DFT results

| Crystal | Symmetry | Method | Volume [A^3/atom] | lab value |
|---|---|---|---|---|
| Cr4Rh3Pt | Pmma | r²SCAN | 13.8 | - |
| Ti9C4O2 | P-3c1 | r²SCAN | 11.6 | - |
| Nb₆Ta | I4/mmm, no. 139 | r²SCAN | 18.0 | - |
| CsMnZr6I14 | Cmce | r2SCAN+rVV10 | 34.8 | volume 34.61 Å³/atom (diffraction) |
| SrCa2MgPd | P4/mmm | r²SCAN | 33.7 | - |
| AlGaAg₆Sr₂ | C2/m, no. 12 | r²SCAN | 23.8 | - |
| NiPt3B | C2/m | r²SCAN | 13.0 | - |
| MoRuP2 | P63/mmc | r²SCAN | 14.3 | - |
| Ta4CTe5 | C2/m | r²SCAN | 23.5 | - |
| PtPdFe₆ | Cmmm, no. 65 | r²SCAN | 13.0 | - |
| Y3MgIn2 | P4/mmm | r²SCAN | 26.7 | - |
| PtPd₂W | P4mm, no. 99 | r²SCAN | 15.1 | - |
| AgScGe | Pnma, no. 62 | r²SCAN | 18.4 | - |
| Al₃Pd₂La | Cmcm, no. 63 | r²SCAN | 19.0 | Al3Pd2La (P6/mmm): volume 18.51 Å³/atom (diffraction) |
| UO₈I₂ | P2₁/c, no. 14 | r²SCAN | 16.3 | volume 16.17 Å³/atom (diffraction) |
| CdCu₂B₂O₆ | P2₁/c, no. 14 | r²SCAN | 11.0 | volume 10.79 Å³/atom (diffraction) |
| Ni₂CoSc₂ | Immm, no. 71 | r²SCAN | 15.2 | - |
| La2Te | Cmcm | r2SCAN+rVV10 | 33.1 | - |
| MgCuP₂O₇ | P1̄, no. 2 | r2SCAN+U | 10.7 | - |
| TlBiP2Se6 | P21/c | r2SCAN+rVV10 | 26.7 | volume 26.36 Å³/atom (273 K, diffraction) |
| CsK2Pt3P2 | R-3m | r2SCAN+rVV10 | 23.9 | - |
| Zr₂CSb | R3̄m, no. 166 | r²SCAN | 18.3 | - |
| PtK₃HS₂O₆Cl₂ | Cmc2₁, no. 36 | r²SCAN | 18.5 | volume 18.66 Å³/atom (diffraction) |
| Ga₅Ca | I4/mmm, no. 139 | r²SCAN | 19.9 | - |